First-principles data

Within LDA (VWN), Pd7Cu3 (C2) is found to have an electronic DOS in a window of about ±0.2 eV centered on the Fermi energy of 1.281 states/eV per atom.
Within HSE06@PBE, wurtzite AlP (P63mc) (-1% biaxial strain in the (0001) plane) is found to have a calculated direct band gap of 3.413 eV. When unstrained AlP (zincblende, F-43m) is measured, the smallest direct gap is 3.63 eV (4 K, optical).
GaAs (gallium(III) arsenide) was studied in r2SCAN, where its isotropic Poisson ratio (VRH) equals 0.238, its Vickers hardness predicted by an empirical model equals 7.102 GPa, its polycrystalline longitudinal elastic wave velocity v_l equals 5.108 km/s, its transverse acoustic velocity v_T in polycrystalline form equals 2.995 km/s and its θ_D^el equals 348.1 K. As measured, it has a Poisson's ratio of 0.24, a Knoop hardness of 7.5 GPa (sphalerite, single crystal, 25 g load, varies with orientation), a longitudinal speed of sound of 5.24 km/s, a transverse speed of sound of 3.35 km/s (single crystal, 300 K, piezoelectrically active shear mode) and a Debye temperature of 355 K (zincblende).
Within PBE, stannite Cu2MnSnSe4 (I-42m) is found to have a ΔH_f of -0.26 eV per atom.
Within PBEsol, Pb3SnRu2O9 (P4/mmm) (+2% biaxial strain in the (100) plane, other dimensions held) is found to have an average distance from each atom to its closest neighbor of 2.156 Å, a minimum distance from Sn to its nearest neighbors of 1.991 Å and a longest Sn bond length in the first coordination shell of 2.136 Å.
Tl2ZnSiS4 (C2/m) was studied in MACE-MPA-0 (machine-learned potential) (remark: without LO-TO splitting), where its ω_max(Γ) equals 369 1/cm.
Within SevenNet-l3i5 (machine-learned potential), Al2NP (#156) (-0.75% biaxial strain parallel to (0001)) is found to have an average volume per atom of 14.5 Å3/atom.
Li2PbSn (#123) (+3% axial strain in the [110] direction) was studied in vdW-DF-cx (remark: doubtful), where its strain energy E_s equals 2.802 meV/atom.
Within PBE, BiO2 (Fm-3m) is found to have a calculated E_g of 0.00 eV. Experiment gives BiO2 (C2/c) a band gap of 2.0 eV (powder).
Within PBE+D3, Bi2IBr (Cm) (+1.5% shear strain between [100] and [010]) is found to have a hole effective mass (harmonic mean over directions) of 0.525 m_0, a strain energy E_s of 0.501 meV/atom and a shearing stress of 0.284 GPa.
NaBiSSe (#160) was studied in revPBE+D3(BJ) (remark: doubtful), where its hole effective mass (harmonic mean over directions) equals 0.816 m_0.
Within MACE-MPA-0 (machine-learned potential), NbWV2O8 (#10) (+0.75% axial strain in the [100] direction) (remark: doubtful: it relaxed to a cell whose proportions differ from the given one's by over 8%) is found to have an average volume per atom of 11.6 Å3/atom.